| compound | symmetry | experimental value | method | result |
|---|---|---|---|---|
| CaF2-type CoSi2 | - | volume = 12.87 Å³/atom (diffraction) | GFN1-xTB (tight binding) | volume 13.7 Å³/atom |
| WIr2Al | P4/mmm | - | r2SCAN meta-GGA | lowest optical phonon at the zone centre (negative if imaginary) 113.7 cm⁻¹ |